Formula & Space group & System & lab value & Method & Remark & Volume [Å³/atom] \\
\hline
WAg8 & I4/mmm & - & - & PBEsol & - & 16.7 \\
Ni2Bi & Fd-3m & - & - & PBEsol & - & 15.2 \\
NiSi (nickel monosilicide) & P63/mmc & - & NiSi (Pnma): volume = 12.09 Å³/atom (diffraction) & LDA & - & 14.7 \\
In5Ga2P5As2 & R3m & pressure: 1 GPa & - & PBEsol & - & 24.3 \\
cubic MnZrF6 & Fm-3m & - & - & AM05 & - & 17.5 \\
HgPtCl6 & C2/m & -1.5% uniaxial strain along [001] & - & rVV10 & - & 24.8 \\
AgLiTe & Pnma & - & - & r2SCAN+SOC & - & 23.6 \\
MgZr3C & Pm-3m & - & - & r²SCAN & - & 19.4 \\
Sc6Co4NiPd & I4/mmm & - & - & HSE06 & - & 16.6 \\
CdB2GeO6 & R-3 & - & - & PET-OMat-S (machine-learned potential) & - & 10.1 \\
rhombohedral lanthanum gallium oxide & - & +3.6% uniaxial strain parallel to [1-100] & unstrained LaGaO3 (R-3c): volume = 11.91 Å³/atom (diffraction) & PBEsol & - & 11.9 \\
Ga6NP4As & P3m1 & - & - & PBEsol & - & 19.0 \\
MnFe3 & Pm-3m & - & - & PBEsol & doubtful & 10.4 \\
CuNiZn2 & P4/mmm & - & - & SOGGA & - & 11.8 \\
lithium niobate-type magnesium titanium trioxide & - & -1% uniaxial strain parallel to [11-20] & unstrained MgTiO3 (R-3): volume = 10.25 Å³/atom (diffraction) & LDA & - & 9.9 \\
Rb2KPdCl6 & I4/m & - & - & vdW-DF3-opt1 & - & 28.3 \\
BaVN3 & Cmcm & - & - & HSE12s & - & 15.3 \\
Ta2W2Ti & I4mm & - & - & r²SCAN & - & 16.8 \\
Y2ZnPd3 & R-3m & - & - & HSE06 & - & 18.8 \\
Mg3HfTi2N6 & C2/m & - & - & HSE06 & - & 10.2 \\
KAgZn3O4 & Cm & - & - & HSE06 & - & 13.7 \\
cubic mercury(II) telluride & F-43m & pressure: 4 GPa & HgTe (F-43m) at ambient pressure: volume = 33.50 Å³/atom (diffraction) & r²SCAN & - & 32.7 \\
TiVGe & Pmm2 & - & - & PBEsol & - & 14.6 \\
PtIn2 & Fm-3m & +2.25% uniaxial strain along [110] & unstrained PtIn2 (Fm-3m): volume = 21.48 Å³/atom (diffraction) & HSE03+SOC & - & 22.1 \\
Nb3B4 & Immm & - & volume = 10.97 Å³/atom (diffraction) & vdW-DF & - & 10.8 \\
AgAlC4P2N2 & Cmm2 & - & - & PET-OMAD-S (machine-learned potential) & - & 27.3 \\
TiPTe & Immm & - & - & r²SCAN & - & 18.9 \\
BeCd2ZnTe4 & R3m & (0001) plane strained biaxially by +2% & - & r²SCAN & - & 31.1 \\
CaLaPt4 & Immm & - & - & r²SCAN & - & 22.3 \\
Au2InGaSe4 & I-42m & - & - & optB88-vdW & - & 27.3 \\
LiAlSiO4 & I-4 & - & LiAlSiO4 (Pna21): volume = 11.54 Å³/atom (diffraction) & SCAN+rVV10 & - & 11.3 \\
CuAlS2 & P-4m2 & - & CuAlS2 (I-42d): volume = 18.57 Å³/atom (diffraction) & SevenNet-l3i5 (machine-learned potential) & - & 18.7 \\